{"formula": "8H-carborundum", "case": "start: r²SCAN", "xc": "G₀W₀@r2SCAN", "G0W0-corrected r2SCAN minimum direct band gap [eV]": 4.21, "energy of the minimum direct gap above Eg in r²SCAN-based G₀W₀ [eV]": 1.19, "experimental value": "SiC (3C, F-43m): smallest direct gap = 6.0 eV (298 K)"}
{"formula": "PbS3", "sg": "P21/m", "case": "start: r²SCAN", "xc": "G₀W₀@r2SCAN", "G0W0-corrected r2SCAN minimum direct band gap [eV]": 0.92, "energy of the minimum direct gap above Eg in r²SCAN-based G₀W₀ [eV]": 0.09}
{"formula": "GeSi2Se6", "sg": "Fdd2, no. 43", "case": "start: r²SCAN", "xc": "G₀W₀@r2SCAN", "G0W0-corrected r2SCAN minimum direct band gap [eV]": 3.37, "energy of the minimum direct gap above Eg in r²SCAN-based G₀W₀ [eV]": 0.03}
{"formula": "tetragonal strontium molybdate(VI)", "case": "start: r²SCAN", "xc": "G₀W₀@r2SCAN", "G0W0-corrected r2SCAN minimum direct band gap [eV]": 6.23, "energy of the minimum direct gap above Eg in r²SCAN-based G₀W₀ [eV]": 0.00}
{"formula": "tetragonal zircon bismuth vanadium tetraoxide", "sg": "I4_1/amd, no. 141", "case": "start: r²SCAN", "xc": "G₀W₀@r2SCAN", "G0W0-corrected r2SCAN minimum direct band gap [eV]": 4.16, "energy of the minimum direct gap above Eg in r²SCAN-based G₀W₀ [eV]": 0.00}
{"formula": "monoclinic hafnium(IV) oxide", "sg": "P2_1/c, no. 14", "case": "start: r²SCAN", "xc": "G₀W₀@r2SCAN", "G0W0-corrected r2SCAN minimum direct band gap [eV]": 6.27, "energy of the minimum direct gap above Eg in r²SCAN-based G₀W₀ [eV]": 0.08, "experimental value": "smallest direct gap = 5.61 eV (monoclinic, powder, 300 K, diffuse reflectance)"}
{"formula": "Lu2SeS2", "sg": "Immm, no. 71", "case": "start: r²SCAN", "xc": "G₀W₀@r2SCAN", "G0W0-corrected r2SCAN minimum direct band gap [eV]": 3.72, "energy of the minimum direct gap above Eg in r²SCAN-based G₀W₀ [eV]": 0.63}
{"formula": "palladium thiophosphate", "sg": "P-3m1, no. 164", "case": "start: r²SCAN", "xc": "G₀W₀@r2SCAN", "G0W0-corrected r2SCAN minimum direct band gap [eV]": 2.76, "energy of the minimum direct gap above Eg in r²SCAN-based G₀W₀ [eV]": 0.13}
{"formula": "DySeF", "sg": "Pnma, no. 62", "case": "start: r²SCAN", "xc": "G₀W₀@r2SCAN", "remark": "4f levels left out", "G0W0-corrected r2SCAN minimum direct band gap [eV]": 5.17, "energy of the minimum direct gap above Eg in r²SCAN-based G₀W₀ [eV]": 0.40}
{"formula": "SnHgK2Te4", "sg": "I-42m, no. 121", "case": "start: r²SCAN", "xc": "G₀W₀@r2SCAN", "G0W0-corrected r2SCAN minimum direct band gap [eV]": 1.63, "energy of the minimum direct gap above Eg in r²SCAN-based G₀W₀ [eV]": 0.22}
{"formula": "CuAu-ordered AlInAs2", "sg": "P-4m2, no. 115", "case": "start: r²SCAN", "xc": "G₀W₀@r2SCAN", "G0W0-corrected r2SCAN minimum direct band gap [eV]": 1.72, "energy of the minimum direct gap above Eg in r²SCAN-based G₀W₀ [eV]": 0.00}
{"formula": "InB3O6", "sg": "C2, no. 5", "case": "start: r²SCAN", "xc": "G₀W₀@r2SCAN", "G0W0-corrected r2SCAN minimum direct band gap [eV]": 7.12, "energy of the minimum direct gap above Eg in r²SCAN-based G₀W₀ [eV]": 0.36}
{"formula": "Zn2GeSiP4", "sg": "I-4, no. 82", "case": "start: r²SCAN", "xc": "G₀W₀@r2SCAN", "G0W0-corrected r2SCAN minimum direct band gap [eV]": 2.17, "energy of the minimum direct gap above Eg in r²SCAN-based G₀W₀ [eV]": 0.11}
{"formula": "BiAl2P", "sg": "I-42d, no. 122", "case": "start: r²SCAN", "xc": "G₀W₀@r2SCAN", "G0W0-corrected r2SCAN minimum direct band gap [eV]": 1.67, "energy of the minimum direct gap above Eg in r²SCAN-based G₀W₀ [eV]": 0.00}
{"formula": "Li2RbPTe4", "sg": "I-42m, no. 121", "case": "start: r²SCAN", "xc": "G₀W₀@r2SCAN", "G0W0-corrected r2SCAN minimum direct band gap [eV]": 1.50, "energy of the minimum direct gap above Eg in r²SCAN-based G₀W₀ [eV]": 0.00}
{"formula": "KAlTe2", "sg": "I4/mcm", "case": "start: r²SCAN", "xc": "G₀W₀@r2SCAN", "G0W0-corrected r2SCAN minimum direct band gap [eV]": 3.17, "energy of the minimum direct gap above Eg in r²SCAN-based G₀W₀ [eV]": 0.13}
{"formula": "HfMgN2", "sg": "I4_1/amd, no. 141", "case": "start: r²SCAN", "xc": "G₀W₀@r2SCAN", "G0W0-corrected r2SCAN minimum direct band gap [eV]": 1.94, "energy of the minimum direct gap above Eg in r²SCAN-based G₀W₀ [eV]": 0.00}
{"formula": "beta-trisilicon tetranitride", "case": "start: r²SCAN", "xc": "G₀W₀@r2SCAN", "G0W0-corrected r2SCAN minimum direct band gap [eV]": 6.98, "energy of the minimum direct gap above Eg in r²SCAN-based G₀W₀ [eV]": 0.23, "experimental value": "Si3N4 (cubic spinel, Fd-3m): band gap = 4.8 eV (powder, soft X-ray absorption and emission spectroscopy)"}
{"formula": "beta-strontium carbodiimide", "case": "start: r²SCAN", "xc": "G₀W₀@r2SCAN", "G0W0-corrected r2SCAN minimum direct band gap [eV]": 6.48, "energy of the minimum direct gap above Eg in r²SCAN-based G₀W₀ [eV]": 0.97}
{"formula": "Au2TeS", "sg": "Cm, no. 8", "case": "start: r²SCAN", "xc": "G₀W₀@r2SCAN", "G0W0-corrected r2SCAN minimum direct band gap [eV]": 1.63, "energy of the minimum direct gap above Eg in r²SCAN-based G₀W₀ [eV]": 1.17}
{"formula": "zinc molybdenum oxide", "sg": "P-1, no. 2", "case": "start: r²SCAN", "xc": "G₀W₀@r2SCAN", "G0W0-corrected r2SCAN minimum direct band gap [eV]": 6.23, "energy of the minimum direct gap above Eg in r²SCAN-based G₀W₀ [eV]": 0.04, "experimental value": "optical gap = 3.96 eV (roughly, as the cut-off of a 2 mm thickness, at an unstated temperature, by optical transmission, on a single crystal)"}
{"formula": "Ga2Mg2Se2S3", "sg": "P-3m1, no. 164", "case": "start: r²SCAN", "xc": "G₀W₀@r2SCAN", "G0W0-corrected r2SCAN minimum direct band gap [eV]": 3.09, "energy of the minimum direct gap above Eg in r²SCAN-based G₀W₀ [eV]": 0.00}
{"formula": "Sr2MgZr3O9", "sg": "P4/mmm", "case": "start: r²SCAN", "xc": "G₀W₀@r2SCAN", "G0W0-corrected r2SCAN minimum direct band gap [eV]": 4.57, "energy of the minimum direct gap above Eg in r²SCAN-based G₀W₀ [eV]": 0.44}
{"formula": "wolframite indium orthotantalate", "sg": "P2/c, no. 13", "case": "start: r²SCAN", "xc": "G₀W₀@r2SCAN", "G0W0-corrected r2SCAN minimum direct band gap [eV]": 5.91, "energy of the minimum direct gap above Eg in r²SCAN-based G₀W₀ [eV]": 0.21}
{"formula": "BiLa3O6", "sg": "R-3, no. 148", "case": "start: r²SCAN", "xc": "G₀W₀@r2SCAN", "G0W0-corrected r2SCAN minimum direct band gap [eV]": 4.56, "energy of the minimum direct gap above Eg in r²SCAN-based G₀W₀ [eV]": 0.11}
{"formula": "MgZnSe2", "sg": "P-4m2", "case": "start: r²SCAN", "xc": "G₀W₀@r2SCAN", "G0W0-corrected r2SCAN minimum direct band gap [eV]": 3.58, "energy of the minimum direct gap above Eg in r²SCAN-based G₀W₀ [eV]": 0.00}
{"formula": "wolframite-type scandium orthoniobate", "case": "start: r²SCAN", "xc": "G₀W₀@r2SCAN", "G0W0-corrected r2SCAN minimum direct band gap [eV]": 5.52, "energy of the minimum direct gap above Eg in r²SCAN-based G₀W₀ [eV]": 0.04, "experimental value": "optical gap = 4.8 eV (from a fit with excitons, not a Tauc plot, at room temperature, by diffuse reflectance, on a powder)"}
{"formula": "rhombohedral Bi2Te3", "sg": "R-3m", "case": "start: r²SCAN", "xc": "G₀W₀@r2SCAN", "G0W0-corrected r2SCAN minimum direct band gap [eV]": 0.89, "energy of the minimum direct gap above Eg in r²SCAN-based G₀W₀ [eV]": 0.00, "experimental value": "smallest direct gap = 0.18 eV"}
{"formula": "DyNaO2", "sg": "C2/c, no. 15", "xc": "G₀W₀@r2SCAN", "remark": "4f levels left out", "G0W0-corrected r2SCAN minimum direct band gap [eV]": 6.66, "energy of the minimum direct gap above Eg in r²SCAN-based G₀W₀ [eV]": 0.00}
{"formula": "CaHgO2", "sg": "R-3m", "case": "start: r²SCAN", "xc": "G₀W₀@r2SCAN", "G0W0-corrected r2SCAN minimum direct band gap [eV]": 4.87, "energy of the minimum direct gap above Eg in r²SCAN-based G₀W₀ [eV]": 0.44}
{"formula": "Bi12SnO20", "sg": "I23", "case": "start: r²SCAN", "xc": "G₀W₀@r2SCAN", "G0W0-corrected r2SCAN minimum direct band gap [eV]": 4.15, "energy of the minimum direct gap above Eg in r²SCAN-based G₀W₀ [eV]": 0.41}
{"formula": "Ga2TeSe2", "sg": "I41md", "case": "start: r²SCAN", "xc": "G₀W₀@r2SCAN", "G0W0-corrected r2SCAN minimum direct band gap [eV]": 3.09, "energy of the minimum direct gap above Eg in r²SCAN-based G₀W₀ [eV]": 0.02}